Calculated properties

1. Sr2PbTi3O9 (space group P4/mmm), +0.5% biaxial strain in the (001) plane: GGA-PBE mean atomic volume 12.4 Å³/atom
2. NbSiC2 (space group P6_3mc, no. 186), at p = 16 GPa: r²SCAN calculated band-gap energy 0.00 eV
3. Sc2YLaO6 (space group P4/mmm, no. 123): GGA-PBEsol direction-averaged hole mass mh (harmonic mean) 0.693 m_e
4. GaInSb2 (space group P3m1, no. 156): optB88-vdW mean atomic volume 32.9 Å³/atom
5. InAg2Au (space group P-6m2, no. 187): r²SCAN (remark: doubtful) mean Fermi speed 11.22 10⁵ m/s
6. Ga2AlN3 (space group Cm), -4.5% biaxial strain in the (100) plane: GGA-PBE electron effective mass m* 0.23 m_e
7. SnCdSeTe (space group P3m1, no. 156): GGA-PBE (remark: without LO-TO splitting) ω_max(Γ) 145 cm-1
8. HfSiC2 (space group R3m, no. 160), ε_[1-100] = +0.5%, uniaxial: GGA-PBE mean atomic volume 13.3 Å³/atom
9. MoWSe6 (space group P4mm, no. 99): GGA-PBEsol (remark: without LO-TO splitting) ω_max(Γ) 355 cm-1
10. NbSnTe4 (space group P-6m2, no. 187), at p = 4 GPa: rev-vdW-DF2 unit cell dimension a 3.592 Å, lattice parameter c 14.17 Å, calculated density 7.574 g cm⁻³, mean nearest-neighbour (NN) spacing 2.914 Å, ⟨d⟩ from the Sn site to its 6 NNs 3.046 Å
11. Ag9InSbBi (space group P3m1, no. 156): PET-OMAD-S (machine-learned potential) shear modulus (VRH average) 22.07 GPa, Young's modulus (Voigt–Reuss–Hill average) 61.30 GPa, c11 123.9 GPa, c12 77.15 GPa, c13 72.91 GPa, c33 132.1 GPa
12. Al6P3As2Sb (space group C2, no. 5): GGA-PBEsol calculated direct gap Eg,dir 1.035 eV
13. Ge5Si (space group Imm2, no. 44), +1% (001) biaxial strain: Tersoff (force field) strain energy per atom 2.091 meV per atom, direction-averaged in-plane stress σip (positive for tension) 1.494 GPa
14. Zn2HgCdS4 (space group P3m1, no. 156): PW91 electron effective mass m* 0.10 m_e
15. NbLuSi2 (space group Pmc2_1, no. 26), using the ScNbSi2 cell parameters: GGA-PBEsol DOS within ~0.2 eV of EF 0.237 states/eV per atom
16. AlCuAg (space group C2/m, no. 12), +1.5% (001) biaxial strain: GGA-PBEsol DOS within ~0.2 eV of EF 0.241 states/eV per atom, direction-averaged in-plane stress σip (positive for tension) 0.611 GPa
17. InScN2 (space group Pmn2_1, no. 31), [001] axis strained by +2.4%, remaining dimensions unchanged: DFT-LDA calculated band-gap energy 1.38 eV
18. PbGeCSi (space group R3m, no. 160), at p = 16 GPa: revPBE DOS within ~0.2 eV of EF 0.321 states/eV per atom, mean Fermi speed 10.36 10⁵ m/s
19. In3ScN4 (space group P3m1, no. 156), -1.6% (0001) biaxial strain: PET-MAD-S 1.6 (machine-learned potential) mean atomic volume 15.0 Å³/atom
20. AlB2-type yttrium diboride, ε_[1-100] = -1.5%, uniaxial: DFT-LDA mean atomic volume 11.4 Å³/atom; vs lab value: unstrained YB2 (P6/mmm): volume = 11.98 Å³/atom (diffraction)
21. Ba10As5ClBr4 (space group R-3m): GGA-PBE calculated band-gap energy 1.56 eV
22. Fe2Co3Ni3 (space group P-4m2), +1.5% shear strain between [110] and [001]: GGA-PBEsol DOS within ~0.2 eV of EF 0.757 states/eV per atom, spin polarization around the Fermi energy -54.46 %, maximum spin magnetic moment on a single atom 2.679 Bohr magnetons, strain energy per atom 1.282 meV per atom, shear component of the stress tensor 2.563 GPa
23. hafnium zirconate (HfZrO4) (space group Pmmn, no. 59), -1.5% (001) biaxial strain: PBE0@PBE calculated direct gap Eg,dir 7.118 eV
24. zirconium disulphide (ZrS2) (space group Fm-3m, no. 225): WC mean atomic volume 19.8 Å³/atom
25. K3RbCr2O8 (space group P-3m1): GGA-PBE (remark: doubtful) electron effective mass m* 4.00 m_e
26. Fe2MoHfSb2 (space group R3m, no. 160): GGA-PBE calculated direct gap Eg,dir 0.449 eV
27. CoMnGe2O6 (space group C2/c, no. 15): PBE+U magnetic moment per atom 0.80 μ_B/atom
28. VTaO5 (space group C2/m, no. 12): DFT-LDA calculated band-gap energy 1.59 eV
29. FeCo (space group R-3m, no. 166): GGA-PBE magnetic moment per atom 2.04 μ_B/atom; vs lab value: FeCo (Pm-3m): saturation moment per atom = 2.42 μB (ordered alloy)
30. K4SbTaO6 (space group P3, no. 143): SevenNet-l3i5+D3(BJ) (machine-learned potential) mean atomic volume 17.1 Å³/atom
31. CuAgMg (space group Imma, no. 74), ε_[010] = -1%, uniaxial: PET-OMAD-S (machine-learned potential) strain energy per atom 0.519 meV per atom, applied uniaxial stress (σ > 0 for tension) -1.037 GPa
32. AgLaSTe (space group P2_1/c, no. 14), -1.6% (010) biaxial strain: GGA-PBE mean atomic volume 25.2 Å³/atom